Formula & Space group & System & expt. & Method & Remark & Volume [Å³ per atom] \\
\hline
B7N2P2As3 & Cm & - & - & DFT-r2SCAN & - & 10.7 \\
Cd$_{4}$Sn$_{2}$S$_{3}$Se$_{3}$ & Cm & - & - & DFT-PBEsol & - & 22.2 \\
Mn$_{4}$CoIr$_{7}$Al$_{4}$ & P$\bar{4}$3m & - & - & DFT-PBEsol & - & 13.2 \\
RhGa & P2$_{1}$3 & -1% biaxial strain in the (001) plane & unstrained RhGa (Pm-3m): volume = 13.55 Å³/atom (diffraction) & DFT-PBEsol & - & 13.7 \\
La$_{4}$Ni$_{8}$AgPtSb$_{6}$ & I$\bar{4}$2m & - & - & DFT-PBEsol & - & 19.0 \\
Sr$_{2}$ZrTiO$_{6}$ & P4/mmm & - & - & DFT-PBEsol & - & 13.0 \\
Hf3Pd2Pb3 & P-62m & - & - & HSE03 & - & 21.3 \\
Mg2HfGeO6 & R3 & - & - & DFT-PBEsol & - & 10.5 \\
FeZnZr$_{2}$O$_{6}$ & R3 & - & - & DFT-PBEsol & - & 11.5 \\
LaPtSn & F$\bar{4}$3m & - & LaPtSn (Pnma): volume = 23.63 Å³/atom (diffraction) & DFT-HSE06 & - & 26.8 \\
Hf$_{4}$SnS$_{9}$Se & P3m1 & at 2 GPa & - & r2SCAN+D3(BJ) & - & 21.5 \\
C10H10Br2N2 & P-1 & - & - & r2SCAN+D3(BJ) & - & 11.6 \\
Mo$_{2}$Pt$_{2}$Se$_{5}$Te$_{3}$ & P3m1 & - & - & rVV10 & - & 23.9 \\
MgPd5Cu2 & I4/mmm & - & - & DFT-r2SCAN & - & 14.2 \\
MgCoIrSn & F$\bar{4}$3m & -3% biaxial strain in the (110) plane & - & MACE-MPA-0 (machine-learned potential) & - & 14.8 \\
anticotunnite Li$_{2}$O & - & +1.5% biaxial strain in the (100) plane & unstrained Li2O (Fm-3m): volume = 8.19 Å³/atom (diffraction) & SevenNet-l3i5+D3(BJ) (machine-learned potential) & - & 7.4 \\
Mo$_{5}$Ru & C2/m & - & - & MACE-MPA-0 (machine-learned potential) & - & 15.7 \\
Ca$_{2}$LaInSi & I4mm & -1.5% biaxial strain in the (001) plane & - & PET-MAD-S 1.6 (machine-learned potential) & - & 28.2 \\
In$_{2}$Sc$_{3}$AlN$_{6}$ & Pm & - & - & MACE-MPA-0+D3(BJ) (machine-learned potential) & - & 11.2 \\
Y5Cu4Al & P4/mmm & - & - & r2SCAN+SOC & - & 21.3 \\
Fe$_{3}$CoNi$_{8}$ & Cmmm & - & - & DFT-PBEsol & - & 10.6 \\
Hf2TiPd4P4 & Pm & -2.25% uniaxial strain along [001] & - & DFT-PBEsol & - & 15.6 \\
Ti$_{3}$AlN & Pm$\bar{3}$m & +3% biaxial strain in the (111) plane & - & SCAN+rVV10 & - & 14.3 \\
CoPt & R$\bar{3}$m & at 10 GPa & CoPt (P4/mmm) at ambient pressure: volume = 13.34 Å³/atom (diffraction) & SevenNet-0 (machine-learned potential) & - & 13.1 \\
TaMo$_{6}$Cr & Cmmm & - & - & SevenNet-0 (machine-learned potential) & - & 15.8 \\
PbRuO$_{3}$ & P2$_{1}$/m & at 8 GPa & - & rVV10 & - & 12.7 \\
Sc$_{2}$Se$_{3}$ & Fddd & +3% uniaxial strain along [001] & - & MACE-MPA-0 (machine-learned potential) & - & 25.0 \\
SiN2 & Pa-3 & -1.2% biaxial strain in the (001) plane & - & GFN1-xTB (tight binding) & - & 7.5 \\
BeSnZnSe3 & P3m1 & - & - & DFT-r2SCAN & doubtful: it relaxed to a cell whose proportions differ from the given one's by over 8% & 26.5 \\
B$_{5}$P$_{2}$AsSb$_{2}$ & Imm2 & - & - & DFT-PBEsol & - & 14.3 \\
Zr$_{10}$CrW & P$\bar{1}$ & +1.6% biaxial strain in the (001) plane & - & DFT-r2SCAN & - & 21.9 \\
In$_{3}$AlNAs$_{3}$ & P3m1 & +1.2% biaxial strain in the (0001) plane & - & DFT-PBEsol & - & 23.8 \\